Simulation summary

compound; space group; functional; remark; net magnetic moment μ [μ_B/atom]; lab value
Cd6FeO8; I4/mmm; r2SCAN meta-GGA; the magnetic order is undecided; 0.00; -
In4GeBi2Te; I-42m; r2SCAN meta-GGA; -; 0.00; -
YNiIn2; Cmcm; r2SCAN meta-GGA; -; 0.00; -
ScZrN; P-6m2; r2SCAN meta-GGA; -; 0.00; -
MgTlIn; P-62m; r2SCAN meta-GGA; -; 0.00; -
Zr3O2; R-3c; r2SCAN meta-GGA; -; 0.00; -
BaNb4O10; P1; r2SCAN meta-GGA; -; 0.00; -
TaGe2; P6222; r2SCAN meta-GGA; -; 0.00; -
MnSb2O6; P321; r2SCAN+U; the magnetic order is undecided; 0.19; saturation moment per atom = 0.5444 μB (trigonal chiral layered, powder, in a saturating field, 2.4 K, pulsed-field magnetisation)
BaCo2P2; I4/mmm; r2SCAN+rVV10; the magnetic order is undecided; 0.20; -
perovskite YScO3; -; r2SCAN+rVV10; -; 0.00; -
CsPd2Sb; Pmmn; r2SCAN+rVV10; -; 0.00; -